* YGa (#63): HSE06 hybrid DFT volume per atom 24 A^3/atom [experimental value: volume = 23.79 Å³/atom (diffraction)]
* Ag2CaSiSSe3 (Cm): PET-OMat-S (machine-learned potential) volume per atom 26 A^3/atom
* Hg₂Zn₃Se₄Te (#160), at p = 4 GPa: DFT (PBEsol) volume per atom 24 A^3/atom
* TaFePtPd (I-4m2), +2% biaxial strain in the (001) plane: MS1 volume per atom 15 A^3/atom
* PbGe2S2Se (Cmc21): DFT (PBEsol) volume per atom 24 A^3/atom
* Sr₄SSe₃ (#47): r2SCAN meta-GGA volume per atom 30 A^3/atom
* zinc blende ZnSe (#216): DFT (PBEsol) volume per atom 22 A^3/atom [experimental value: volume = 22.76 Å³/atom (diffraction)]
* Sr₃Cr₂O₆ (#139): PET-OMat-S (machine-learned potential) volume per atom 14 A^3/atom
* RuSi₂ (#225): AM05 volume per atom 15 A^3/atom
* double perovskite Ba₂ScSbO₆: MACE-MPA-0 (machine-learned potential) volume per atom 14 A^3/atom
* Ca₂ScAg₃ (#123): DFT (PBEsol) volume per atom 22 A^3/atom
* In₂STe₂ (#109): MS-PBEl volume per atom 42 A^3/atom
* L12 TiIr₃ (#221), at p = 5 GPa: r2SCAN+rVV10 volume per atom 14 A^3/atom [experimental value: TiIr3 (Pm-3m) at ambient pressure: volume = 14.36 Å³/atom (diffraction)]
* RhRu (Pm-3m): optB88-vdW volume per atom 15 A^3/atom
* Cu2SnTe3 (Imm2), +0.8% biaxial strain in the (001) plane: HSE12s volume per atom 29 A^3/atom
* LaCuAl3 (I4mm): PET-OMat-S (machine-learned potential) volume per atom 20 A^3/atom